We ran HSEsol on Ba₅Ta₄S₁₅ in #15 and found that its calculated energy gap including spin-orbit interaction is 1.48 eV, its ρ is 5.52 g/cm3 and its decomposition energy (negative if stable) is 4 meV atom⁻¹.
Experimentally, BiSCl (Pnma) has a band gap of 1.9 eV (powder). When demicheleite-(Cl) (BiSCl) (gap: HSE06, wavelength: 900, thickness: 500) is calculated with HSE06, changed by as much as spin-orbit coupling changes PBE's, the calculated energy gap including spin-orbit interaction is 1.92 eV.
We ran HSE06, changed by as much as spin-orbit coupling changes PBE's on Hg4SeS3 in Pm (gap: HSE06, wavelength: 589, thickness: 500) and found that its calculated energy gap including spin-orbit interaction is 2.13 eV.
When Tl₂PdCl₄ in #123 (gap: HSE06, wavelength: 1550, thickness: 500) is calculated with HSE06, changed by as much as spin-orbit coupling changes PBE's, the calculated energy gap including spin-orbit interaction is 1.85 eV.